1. CaGeIn4Se8 (R3m), on the lattice of CaGeIn4S8: DFT-HSE06 (remark: doubtful: a control may not isolate what it is meant to, or may not be quite as described) calculated band gap E_g 0.3 eV
2. orthorhombic TaTiSi4 (#38): DFT-r2SCAN EPC constant λ 0.524, average distance an electron travels between collisions at 300 K 4.892 nm
3. monoclinic Na2AcYTe4 (#10): DFT-r2SCAN D_calc 5.242 g/cm^3, nearest-neighbor distance averaged over all atoms 3.195 Å, a 7.976 Å, b 4.599 Å, unit cell dimension c 7.988 Å, angle between the a and c axes of the conventional cell 109.4 deg
4. orthorhombic BaIrRh (#74): WC density of electronic states g(E) within roughly 0.2 eV on either side of the Fermi level 1.205 states/eV per atom
5. rhombohedral ScGaN2 (#166), uniaxial [0001] strain of -1%: DFT-PBEsol E(ε) − E(0) 1.316 meV atom⁻¹, longitudinal stress in uniaxial tension (+) or compression (−) -3.886 GPa
6. 2H delafossite AgAlO2, uniaxial [0001] strain of +3%: PET-OMAD-S (machine-learned potential) V/N 11 Å³/atom; vs measured: unstrained AgAlO2 (P63/mmc): volume = 11.09 Å³/atom (diffraction)
7. NiW3B4 (Cm): DFT-r2SCAN mean W–neighbor distance (7 nearest neighbors) 2.332 Å, mean Ni–neighbor distance (7 nearest neighbors) 2.363 Å
8. alpha-NaFeO2-type SrHfN2 (R-3m): PET-OMAD-S (machine-learned potential) V/N 14 Å³/atom
9. triclinic Zn6S2Te3Se (#1): DFT-PBEsol V/N 24 Å³/atom
10. tetragonal TiWCu (#129), +3.6% equibiaxial strain in (110): DFT (LDA) density of electronic states g(E) within roughly 0.2 eV on either side of the Fermi level 0.573 states/eV per atom
11. cubic Hf2RuRh (#225): DFT-r2SCAN density of electronic states g(E) within roughly 0.2 eV on either side of the Fermi level 0.747 states/eV per atom, average band velocity magnitude at E_F 4.274 10⁵ m/s, Drude ħω_p (rms average over x, y and z) 5.507 eV, (ρλ)_avg over directions 8.787 10⁻¹⁶ Ω m²
12. trigonal CsAgSeF6 (#149): HSE06+BSE electron–hole binding energy of the lowest direct excitonic state 2.907 eV, photon energy of the first optically allowed exciton resonance 2.593 eV
13. monoclinic CaAs2 (#11): DFT-PBEsol (remark: doubtful: differences from other cells or methods may come from unequal k-meshes, smearings or other settings; without LO-TO splitting) highest Γ-point phonon frequency 242 cm-1
14. orthorhombic TaMnIrNi (#47): MACE-MPA-0 (machine-learned potential) V/N 14 Å³/atom
15. Co4GeSi (P4/mmm): DFT-r2SCAN magnetic moment per atom 0.5 Bohr magnetons per atom
16. tetragonal GeSiC2 (#115), +2.4% equibiaxial strain in (001): GFN1-xTB (tight binding) E(ε) − E(0) 13.02 meV atom⁻¹, average in-plane stress (tensile positive) 7.220 GPa
17. cubic LiHfPtGa (#216): DFT-HSE06 lowest optical phonon frequency at Γ (imaginary shown as negative) 156.3 cm-1
18. orthorhombic TiNiSi2 (#31): DFT-r2SCAN V/N 13 Å³/atom
19. HfMoCo4 (F-43m): optB88-vdW density of electronic states g(E) within roughly 0.2 eV on either side of the Fermi level 1.694 states/eV per atom
20. triclinic ScBr2Cl (#1): DFT-r2SCAN calculated smallest direct gap 3.564 eV
21. rhombohedral NaBiSe2 (#166): mBEEF V/N 27 Å³/atom
22. orthorhombic Ga2Se3 (#36): HSE06+D3(BJ) V/N 22 Å³/atom; vs measured: Ga2Se3 (Cc): volume = 24.56 Å³/atom (diffraction)
23. tetragonal LiMnSb (#129): MACE-MPA-0 (machine-learned potential) (remark: not the ground state) V/N 22 Å³/atom
24. Nb2TiSiC4 (P3m1), +4.5% shear strain between [1-100] and [0001]: DFT-PBEsol lowest optical phonon frequency at Γ (imaginary shown as negative) 81.74 cm-1